Simulation summary

| crystal | symmetry | case | functional | remark | V/N [A^3/atom] | experiment |
|---|---|---|---|---|---|---|
| Pb2AsTaO6 | Pmm2 | - | SevenNet-0 (machine-learned potential) | doubtful: it relaxed to a cell whose proportions differ from the given one's by over 8% | 16.3 | - |
| hcp Mg | P63/mmc | +1% equibiaxial strain in (0001) | PW91 | - | 23.3 | unstrained Mg (P63/mmc): volume 23.24 Å³/atom (diffraction) |
| MnSe | P63/mmc | - | PBEsol | not the ground state | 17.4 | MnSe (P63mc): volume 24.70 Å³/atom (diffraction) |
| SnGe9 | Imm2 | - | GFN1-xTB (tight binding) | - | 25.0 | - |
| K2TaNbO6 | Fm-3m | pressure: 5 GPa | LDA | - | 12.1 | - |
| Ga2PAs | P3m1 | - | r2SCAN+D4 | - | 21.2 | - |
| ZrTi2PtSi4 | Pm | - | PBEsol | - | 15.4 | - |
| HfSiC2 | P3m1 | - | PBEsol | - | 13.0 | - |
| InGa3N3Sb | P3m1 | +1% equibiaxial strain in (0001) | GFN1-xTB (tight binding) | - | 15.8 | - |
| AuTe2I | Pmma | -1% biaxial strain in the (001) plane | SevenNet-l3i5 (machine-learned potential) | - | 32.4 | unstrained AuTe2I (Pmma): volume 30.24 Å³/atom (diffraction) |
| NaGaSi2O6 | C2/c | ε_[100] = +0.75%, uniaxial | PBE | - | 11.0 | unstrained NaGaSi2O6 (C2/c): volume 10.40 Å³/atom (110 K, diffraction) |
| SrCaTiSnO6 | Pmmm | - | rigid-ion Morse (force field) | - | 12.5 | - |
| C54 TiSi2 | Fddd | pressure: 8 GPa | PBE | - | 13.5 | TiSi2 (Fddd) at ambient pressure: volume 14.14 Å³/atom (diffraction) |
| SnGe3SSe3 | Pm | at 1 GPa | rev-vdW-DF2 | - | 23.1 | - |
| YTlBr4 | Cmmm | ε_[001] = +1.5%, uniaxial | PET-OMAD-S (machine-learned potential) | - | 37.7 | - |
| CoPt2Ni | Cm | - | EAM (force field) | - | 12.7 | - |
| BaSiO3 | Amm2 | -1% biaxial strain in the (001) plane | rigid-ion Morse (force field) | - | 13.2 | - |
| RhAl2 | Fm-3m | - | PBEsol | - | 16.4 | - |
| Al6P5As | R3 | - | GFN1-xTB (tight binding) | - | 21.4 | - |
| TaNbC2 | R-3m | +3.6% equibiaxial strain in (0001) | PBE | - | 11.8 | - |
| Ca2TiSnO6 | P4/mmm | - | PBE | - | 12.6 | - |
| WMo3N4 | P2/m | +1.2% equibiaxial strain in (010) | PET-OMAD-S (machine-learned potential) | - | 10.0 | - |
| InTe | P63/mmc | - | PBE+D3(BJ) | - | 35.4 | InTe (Fm-3m): volume 29.22 Å³/atom (diffraction) |
| B2 NiMn | - | -1% equibiaxial strain in (001) | MEAM (force field) | - | 12.1 | unstrained NiMn (Pm-3m): volume 13.23 Å³/atom (diffraction) |